First-principles data

wolfram was studied in LDA, where its calculated band gap equals 0.00 eV. Experimentally, it has a band gap of 0 eV (a metal, no gap).
Within LDA, rocksalt strontium sulphide [Fm-3m] ((001)-plane biaxial strain: +3.6%, cell clamped out of plane) is found to have a calculated band gap of 2.26 eV. Measurements on unstrained SrS (Fm-3m) find a band gap of 4.1 eV (298 K).
Within HSE06@PBE, Na2BrF [P4/mmm] is found to have a calculated band gap of 6.12 eV.
Within LDA, stishovite (SiO2) [P42/mnm] is found to have a calculated band gap of 5.81 eV. In experiments on it, the optical gap is 8.75 eV (single crystal, 290 K, optical absorption threshold).
Li2PdGa [F-43m] was studied in optB88-vdW, where its calculated band gap equals 0.00 eV.
Within GGA-PBEsol, PbHgO2 [R-3m] (using the BaHgO2 cell parameters) is found to have a calculated band gap of 1.40 eV.
ZrMoC2 [P-6m2] was studied in GGA-PBEsol, where its calculated band gap equals 0.00 eV.
InB3N4 [P-43m] (+1.5% biaxial strain in the (001) plane, other dimensions held) was studied in GFN1-xTB (tight binding), where its calculated band gap equals 3.49 eV.
Within vdW-DF-C09, B2 nickel monoaluminide is found to have a calculated band gap of 0.00 eV. When it is measured, the band gap is 0 eV (CsCl structure, metallic, no gap).
Hf4CN3 [Pm-3m] was studied in GGA-PBEsol, where its calculated band gap equals 0.00 eV.
rocksalt barium monotelluride (ε_biax = +2% in the (110) plane) was studied in HSE06@PBE, where its calculated band gap equals 2.14 eV.
Within PBE0@PBE, lithium niobite [P6_3/mmc] is found to have a calculated band gap of 3.10 eV.
Within GGA-PBEsol, Ga2YN3 [I-4m2] is found to have a calculated band gap of 1.07 eV.
Within B3LYP, α-germanium monotelluride [R3m] (ε_biax = -2% in the (0001) plane) is found to have a calculated band gap of 1.14 eV. When unstrained GeTe (R3m) is measured, the optical gap is 0.5 eV.
Within HSE06@PBE, bromellite (beryllia) ((0001)-plane biaxial strain: -1.5%, cell clamped out of plane) is found to have a calculated band gap of 9.85 eV. As measured, unstrained BeO (wurtzite, P63mc) has a band gap of 10.6 eV.
cubic ruthenium diselenide was studied in HSE03, where its calculated band gap equals 0.86 eV. In the lab, it shows a band gap of 0.9 eV.
Within AM05, AgIn3 [P-3m1] is found to have a calculated band gap of 0.00 eV.
Within PBE+D3(BJ)+SOC, cadmium(II) telluride (ε_biax = +1.2% in the (001) plane) is found to have a calculated band gap of 0.39 eV. Measurements on unstrained CdTe (F-43m) find a band gap of 1.49 eV (300 K).
Mg3PbS4 [Pm-3m] was studied in r²SCAN, where its calculated band gap equals 0.00 eV.
NaI [Fm-3m] was studied in LDA, where its calculated band gap equals 3.62 eV. Measurements on it find a band gap of 5.8 eV.
Within GGA-PBEsol, Li2AuSn [F-43m] is found to have a calculated band gap of 0.00 eV.
Within GGA-PBEsol, WV2Ru [Fm-3m] is found to have a calculated band gap of 0.00 eV.
orthorhombic silicon(IV) sulfide (ε_biax = -1.2% in the (100) plane) was studied in PBE+D3(BJ), where its calculated band gap equals 2.57 eV.
Within PBE+rVV10L+U, wurtzite zinc(II) sulfide (external pressure of 8 GPa) is found to have a calculated band gap of 3.25 eV. As measured, ZnS (2H, P63mc) at ambient pressure has a band gap of 3.91 eV (2 K, gap at Gamma).
Within GGA-PBE, CaZn2Sb2 [P-3m1] (external pressure of 1 GPa) is found to have a calculated band gap of 0.00 eV. When CaZn2Sb2 (P-3m1) at ambient pressure is measured, the band gap is 0.26 eV (polycrystal, thermal gap from the Seebeck maximum).
zinc-blende BP [F-43m] (+2.4% uniaxial strain along [111], other dimensions held) was studied in TASK, where its calculated band gap equals 1.42 eV. When unstrained BP (F-43m) is measured, the band gap is 2.1 eV (indirect).
Within LDA, zinc-blende AlP [F-43m] is found to have a calculated band gap of 1.43 eV. Experiment gives AlP (F-43m) a band gap of 2.43 eV.
antifluorite dilithium selenide (external pressure of 3 GPa) was studied in GGA-PBEsol, where its calculated band gap equals 2.74 eV.
Within PW91, titanium dihydride [P4_2/mnm] is found to have a calculated band gap of 0.00 eV. In experiments on TiH2 (phase not stated), the band gap is 0 eV (a metal, no gap).
cubic barium difluoride [Fm-3m] (+1.2% [001] uniaxial strain) was studied in GLLB-SC, where its calculated band gap equals 12.62 eV. When unstrained BaF2 (cubic fluorite, Fm-3m) is measured, the band gap is 11.0 eV.
Within GGA-PBE, antiperovskite rubidium auride oxide is found to have a calculated band gap of 0.17 eV.
rocksalt lithium iodide was studied in HSE06@PBE, where its calculated band gap equals 5.25 eV. In the lab, it shows a band gap of 6.0 eV.